According to HSE06+D3, In2AlGaS2Se2 (Pm) has a mean interatomic distance between gallium and its 4 nearest neighbouring atoms of 2.432 Å and a mean interatomic distance between aluminum and its 4 nearest neighbouring atoms of 2.458 Å.
At the rVV10 level, Sc4O4IBr3 (Cm) shows a cell volume per atom of 20.9 Å^3/atom.
According to r2SCAN, Zn2Sn2As3Sb (C2) (-2.4% biaxial strain in the (001) plane) has a total energy per atom referenced to zero strain of 10.44 meV atom⁻¹ and an average in-plane normal stress (+ tensile, − compressive) of -2.666 GPa.
At the SevenNet-0 (machine-learned potential) level, K2HgSe (Fm-3m) shows a frequency of the lowest Γ-point optical mode (negative values denote imaginary frequencies) of 35.34 1/cm.
At the DD-RSH-CAM level, HgF2 (Pnma) shows a computed band gap of 5.07 eV.
At the r2SCAN level, TaNb3Ni4Ga4 (P-43m) shows an average electron effective mass of 0.42 m0.
At the PBEsol level, CdZnO2 (Pmc21) shows a cell volume per atom of 13.8 Å^3/atom.
According to r2SCAN, Ag2Si (R-3m) (on the lattice of Li2Si) has a c-axis resistivity–mean free path product of 28.49 10⁻¹⁶ Ω m².
At the PBEsol level, ScAgO2 (P63/mmc) (under biaxial strain of -0.5% in the (0001) plane) shows a computed band gap of 2.17 eV. In experiments on unstrained ScAgO2 (R-3m), the optical gap is 3.8 eV (powder, diffuse reflectance).
At the PBEsol level, TaVN (P-3m1) shows a K0 of 263 GPa.
At the HSE06 level, Ta2Mo3 (R-3m) shows a K0 of 256 GPa.
According to PET-OMat-S (machine-learned potential), Z-phase TaCrN has a modulus of rigidity (Hill average) of 161.6 GPa, a Young's modulus E in the Hill approximation of 411.6 GPa, a C11 of 542.2 GPa, a C12 of 283.9 GPa, a C13 of 148.1 GPa and a C33 of 508.8 GPa.
At the r2SCAN level, InGa3Al2P6 (P3m1) shows an orientationally averaged effective hole mass (harmonic average) of 0.375 m0.
At the PBEsol level, Ca2Zn3Se5 (R3m) shows a cell volume per atom of 26.5 Å^3/atom.
According to r2SCAN, pyrochlore Lu2Ti2O7 (Fd-3m) (at 6 GPa) has a total (electronic + ionic) dielectric constant of 132.3.
At the r2SCAN level, chalcopyrite AgAlSe2 (I-42d) (-1% uniaxial strain along [001]) shows a unit-cell parameter a of 6.026 Å, a length of lattice vector c of 10.82 Å, a calculated density of 4.949 g/cm³, a mean nearest-neighbour (NN) spacing of 2.463 Å, a d_min(Ag–first shell) of 2.665 Å and a longest center-to-vertex distance in the Ag coordination polyhedron of 2.665 Å. As measured, unstrained AgAlSe2 (I-42d) has a = 5.968 Å. As measured, unstrained AgAlSe2 (chalcopyrite, I-42d) has a density of 5.07 g/cm³ (X-ray).